Volume: theory against experiment

orthorhombic langbeinite-type Tl2Cd2(SO4)3
- calculated, DFT (r2SCAN): 14.74 Å³/atom
- expt.: 14.63 Å³/atom (85 K, diffraction)

U3Pd20Si6 (Fm-3m)
- calculated, DFT (r2SCAN): 15.96 Å³/atom
- expt.: 15.56 Å³/atom (diffraction)

cubic double perovskite Ba2CaReO6
- calculated, DFT (r2SCAN): 14.68 Å³/atom
- calculated, DFT-PBE: 14.98 Å³/atom
- expt.: 14.66 Å³/atom (diffraction)

C12H26Br2CaN6O8 (P-1)
- calculated, r²SCAN+rVV10: 9.71 Å³/atom
- expt.: 10.20 Å³/atom (295 K, diffraction)

Li2AgSb (F-43m)
- calculated, DFT-PBEsol: 17.53 Å³/atom
- calculated, AFQMC on the volume (with the RPA's size correction): 17.67 Å³/atom
- calculated, DFT-PBE: 18.41 Å³/atom
- expt.: 17.83 Å³/atom (diffraction)

Rb5Li6B11O22 (C2)
- calculated, DFT (LDA): 11.71 Å³/atom
- calculated, DFT (r2SCAN): 12.37 Å³/atom
- calculated, DFT-PBEsol: 12.4 Å³/atom
- expt.: 12.34 Å³/atom (153 K, diffraction)

Pr2MgGe2 (P4/mbm)
- calculated, DFT (r2SCAN): 25 Å³/atom
- calculated, DFT-PBE: 25.18 Å³/atom
- expt.: 24.42 Å³/atom (diffraction)

KAuI4 (P21/c)
- calculated, DFT (r2SCAN): 40.92 Å³/atom
- calculated, hybrid DFT (HSE06): 42.96 Å³/atom
- calculated, DFT-PBEsol: 38.09 Å³/atom
- expt.: 38.89 Å³/atom (diffraction)

LiAu3 (Pm-3m)
- calculated, DFT (r2SCAN): 16.29 Å³/atom
- calculated, hybrid DFT (HSE06): 16.38 Å³/atom
- calculated, DFT-PBEsol: 15.8 Å³/atom
- expt.: 15.68 Å³/atom (diffraction)

PrZr3F15 (R3m)
- calculated, DFT-PBE: 14.77 Å³/atom
- calculated, DFT (r2SCAN): 14.34 Å³/atom
- expt.: 14.09 Å³/atom (293 K, diffraction)

C20H8F6O6 (P-1)
- calculated, r²SCAN+rVV10: 10.74 Å³/atom
- expt.: 11.44 Å³/atom (150 K, diffraction)

Rb6AlSb3 (P21/m)
- calculated, DFT (r2SCAN): 40.98 Å³/atom
- calculated, r²SCAN+rVV10: 39.69 Å³/atom
- expt.: 40.44 Å³/atom (diffraction)